First-principles data

compound & space group & case & theory & remark & result & measured \\
\hline
GaMg2In3Pd6 & Cmmm & - & DFT-r2SCAN & - & V/N 16.4 Å^3/atom & - \\
rhombohedral lanthanum aluminate & - & - & DFT-r2SCAN & - & lowest zone-center optical phonon frequency (negative if imaginary) 32.57 cm^-1; mean electronic dielectric constant ε∞ 4.399; directionally averaged long-wavelength refractive index 2.097; birefringence Δn (ne − no) -0.012 & electronic permittivity = 4.51 (perovskite, single crystal, FTIR reflectivity with factorized TO-LO fit), refractive index = 2 (single crystal, at 611 nm) \\
RhCuScSi2 & F222 & - & PBEsol+DMFT & - & largest lasting magnetic moment of any d shell in the paramagnetic regime 0.076 μ_B; max. d-shell μ_inst 1.124 μ_B; quasi-particle mass in units of the bare band mass 1.036 & - \\
NbGaBaO5 & C2/c & - & DFT-r2SCAN & - & mean electronic dielectric constant ε∞ 4.308; directionally averaged long-wavelength refractive index 2.075 & - \\
IrLiSe2 & R-3m & at the lattice parameters of LiIrS2 & DFT-PBEsol & doubtful: two programs disagree under PBEsol & ε(0) 22.3 & - \\
AgCuNi2O4 & P-6m2 & - & HSE03 & - & electronic density of states near the Fermi level (within about 0.2 eV) 0.305 states/eV per atom; spin polarization near EF 100 %; maximum site-projected spin moment 1.309 μ_B & - \\
MgRh5 & P-62m & - & DFT-PBEsol & - & electronic density of states near the Fermi level (within about 0.2 eV) 1.217 states/eV per atom; Hill-averaged shear modulus GH 100.6 GPa; Hill-averaged Young's modulus 261.6 GPa; single-crystal elastic constant C11 366.4 GPa; single-crystal elastic constant C12 146.5 GPa; single-crystal elastic constant C13 137.5 GPa & - \\
GaIn2LuO6 & P-6m2 & - & DFT-r2SCAN & - & computed minimum direct band gap 2.083 eV & - \\
ZnHg5Se2Te4 & P3m1 & - & SCAN+rVV10 & - & E_f -0.19 eV atom⁻¹ & - \\
Cd4ZnTe5 & R3m & - & DFT-r2SCAN & - & hole effective mass mh* harmonically averaged over directions 0.222 m_e & - \\
InKSe & Cmcm & at the lattice parameters of KAuSe & DFT-r2SCAN & - & lowest zone-center optical phonon frequency (negative if imaginary) -77.45 cm^-1 & - \\
Al5InAs4Sb2 & P3m1 & - & PET-OMAD-S (machine-learned potential) & - & Hill-averaged shear modulus GH 28.19 GPa; Hill-averaged Young's modulus 72.76 GPa; single-crystal elastic constant C11 93.89 GPa; single-crystal elastic constant C12 42.42 GPa; single-crystal elastic constant C13 32.21 GPa; single-crystal elastic constant C33 120.7 GPa & - \\
WCs2O2S2 & C2/c & ε_biax = -2.25% in the (001) plane & PET-OMat-S (machine-learned potential) & - & V/N 31.2 Å^3/atom & - \\
GaSF & P3m1 & - & r2SCAN+rVV10 & - & computed energy band gap 3.80 eV & - \\
PbSnBa2O6 & C2/m & uniaxial strain ε = -2% along [100] & DFT-HSE06 & without LO-TO splitting & highest-frequency Γ mode without LO–TO splitting 728 cm^-1 & - \\
AlBN2 & P-4m2 & uniaxial strain ε = -4.5% along [100] & PET-OMat-S (machine-learned potential) & - & strain energy per atom 30.25 meV per atom; uniaxial stress σ (positive in tension) -27.24 GPa & - \\
B5P3AsSb & R3m & - & MACE-MPA-0 (machine-learned potential) & - & E_f -0.06 eV atom⁻¹ & - \\
CdPb4Te5 & R-3m & - & DFT-PBEsol & - & lowest zone-center optical phonon frequency (negative if imaginary) 32.66 cm^-1 & - \\
AlCsH2 & Cmcm & - & DFT-HSE06 & - & computed energy band gap 1.41 eV & - \\
Al4HgAs4Se & R3m & - & DFT-HSE06 & - & E_f -0.57 eV atom⁻¹ & - \\
CaCsCO3F & P-6m2 & - & EV93 & - & mean electronic dielectric constant ε∞ 2.546; directionally averaged long-wavelength refractive index 1.596; birefringence Δn (ne − no) -0.116 & - \\
Pb2Sn2S3Te & Cm & - & DFT-r2SCAN & - & E_f -0.49 eV atom⁻¹ & - \\
AlPbAgTe3 & Cm & - & r2SCAN0 & - & computed minimum direct band gap 2.559 eV & - \\
ilmenite sodium niobate & - & ε_biax = +1% in the (0001) plane & BLYP & - & computed energy band gap 4.08 eV & unstrained NaNbO3 (Pbcm): band gap = 3.48 eV \\
GaCd2CuSe4 & I-4 & biaxially strained by -3.6% in the (110) plane, cell otherwise fixed & DFT-HSE06 & - & lowest zone-center optical phonon frequency (negative if imaginary) 41.04 cm^-1 & - \\
AuCuRb2C4 & Pmmm & - & AM05 & - & hole effective mass mh* harmonically averaged over directions 1.080 m_e; Hill-averaged shear modulus GH 13.84 GPa; Hill-averaged Young's modulus 35.90 GPa; maximum zone-centre vibrational frequency of the computational cell 1999 cm^-1; ΔH_mix relative to RbCuC2 (P42/mmc) and RbAuC2 (P42/mmc) 0.258 meV per atom; Voigt-Reuss-Hill Poisson ratio ν_VRH 0.297 & - \\
Pb3SnF4Br4 & Cm & uniaxial strain ε = -0.8% along [010] & optB88-vdW & doubtful: the cells may differ in a second way, such as a distortion that only some of them made, so their differences needn't come from the stated change & strain energy per atom 0.150 meV per atom; uniaxial stress σ (positive in tension) -0.389 GPa & - \\
SnGa2Mg4Ba & P4/mmm & - & PET-OMAD-S (machine-learned potential) & - & bulk modulus B 39 GPa & - \\
Ba2CaRuS6 & I4/m & - & DFT-r2SCAN & - & single-crystal elastic constant C33 104.5 GPa; single-crystal elastic constant C44 18.14 GPa; Voigt-Reuss-Hill Poisson ratio ν_VRH 0.303; speed of sound (longitudinal, polycrystalline) 4.920 km s⁻¹; transverse acoustic velocity vT in polycrystalline form 2.616 km s⁻¹; θD from elastic constants 301.6 K & - \\
CuPt2Mo4Nb & P-4m2 & - & r2SCAN+SOC & - & V/N 15.4 Å^3/atom & - \\
Au2ZnSnTe4 & I-42m & - & DFT-PBEsol & - & V/N 30.9 Å^3/atom & - \\
CaBaAs2 & P-6m2 & uniaxial [1-100] strain of +2%, laterally clamped & DFT (LDA) & without LO-TO splitting & highest-frequency Γ mode without LO–TO splitting 226 cm^-1 & - \\